Simulation summary

At the DFT-r2SCAN level, ScGe in Cmcm shows a volume of 19 Å³/atom. At the DFT-r2SCAN level, Y5Mo2O12 in C2/m shows a volume of 13 Å³/atom. Measurements on it find a volume of 13.10 Å³/atom (diffraction). According to r²SCAN+rVV10, enargite (Cu<sub>3</sub>AsS<sub>4</sub>) has a volume of 18 Å³/atom. Measurements on it find a volume of 18.27 Å³/atom (diffraction). According to DFT-r2SCAN, Ba<sub>6</sub>ZrO<sub>8</sub> in I4/mmm has a volume of 20 Å³/atom. At the DFT-r2SCAN level, ordered Zr<sub>0.375</sub>Ti<sub>0.625</sub>N in R-3m shows a volume of 10 Å³/atom. At the r²SCAN+rVV10 level, As<sub>14</sub>Te<sub>13</sub>S<sub>8</sub> in R-3 shows a volume of 26 Å³/atom. At the DFT-HSE06 level, Magnéli phase V<sub>5</sub>O<sub>9</sub> in P-1 shows a volume of 10 Å³/atom. Measurements on it find a volume of 9.99 Å³/atom (diffraction). At the DFT-PBEsol level, Hf<sub>6</sub>FeGa<sub>2</sub> in P-62m shows a volume of 19 Å³/atom. According to DFT-r2SCAN, Mn<sub>31</sub>WN<sub>32</sub> in I4/mmm has a volume of 9 Å³/atom. According to DFT-r2SCAN, ordered RaHf<sub>0.125</sub>Zr<sub>0.875</sub>O<sub>3</sub> in I4/mmm has a volume of 15 Å³/atom. At the DFT-r2SCAN level, Y2Zn3Ge in Pmc21 shows a volume of 20 Å³/atom. According to DFT-r2SCAN, Ac<sub>4</sub>AsTe<sub>3</sub> in Cmmm has a volume of 37 Å³/atom. According to r²SCAN+rVV10, mackinawite (FeS) in P4/nmm has a volume of 18 Å³/atom. As measured, it has a volume of 16.98 Å³/atom (diffraction). At the DFT-r2SCAN level, LaAu<sub>3</sub>Sn<sub>2</sub> in Immm shows a volume of 24 Å³/atom. At the DFT-r2SCAN level, V<sub>3</sub>AsTe<sub>3</sub> in P6<sub>3</sub>/m (non-spin-polarized) shows a volume of 22 Å³/atom. At the DFT-r2SCAN level, Ni<sub>7</sub>Rh<sub>3</sub> in C2/m shows a volume of 12 Å³/atom. According to DFT-r2SCAN, MgPdAl<sub>6</sub> in P4/mmm has a volume of 19 Å³/atom. At the DFT-r2SCAN level, perovskite CaIrO<sub>3</sub> shows a volume of 11 Å³/atom. When CaIrO3 (Cmcm) is measured, the volume is 11.31 Å³/atom (205 K, diffraction). According to r²SCAN+rVV10, CaCdSb<sub>2</sub> in Pnma has a volume of 27 Å³/atom. According to r²SCANh, RbAu<sub>3</sub>Se<sub>2</sub> in P-3m1 has a volume of 30 Å³/atom. In the lab, RbAu3Se2 (P-3m1) shows a volume of 28.17 Å³/atom (diffraction). According to DFT-r2SCAN, Hf2TiN3 in I4/mmm has a volume of 11 Å³/atom. According to r²SCAN+rVV10, Er<sub>2</sub>HgS<sub>4</sub> in Fd-3m has a volume of 25 Å³/atom. According to DFT-r2SCAN, CuCdGaS<sub>3</sub> in P-4 has a volume of 21 Å³/atom. At the r²SCANh level, Y<sub>3</sub>BiO<sub>7</sub> in Cmcm shows a volume of 14 Å³/atom.